| formula | symmetry | case | observed | theory | remark | result |
|---|---|---|---|---|---|---|
| Zr₃Si | P4₂/n | (5 1 0) slab | - | r2SCAN+rVV10 | - | surface energy 2.15 J m-2 |
| Cu₂BaGeS₄ | P3₁21 | - | Cu2BaGeS4 (P31): volume 21.65 Å³/atom (diffraction) | r2SCAN+rVV10 | - | mean atomic volume 21.3 Å³/atom |
| TaZn2Al | P4/mmm | (111) surface | - | r2SCAN | on (111), next to Ta | DFT-r2SCAN reaction barrier for CH₄ dissociation from the adsorbed molecular precursor 0.70 eV; E_a(CH₄(g) dissociative adsorption, r2SCAN) 0.58 eV; DFT-r2SCAN transition-state energy for bond cleavage in CH₄ 0.58 eV |
| CuTbGe | P6₃mc | (10-12) slab | - | the study of a molecule's splitting in DFT (r2SCAN, on a path from the gas that only a learned potential relaxed) | on the first side of (10−12) | E_a(H₂(g) dissociative adsorption, r2SCAN) 0 eV |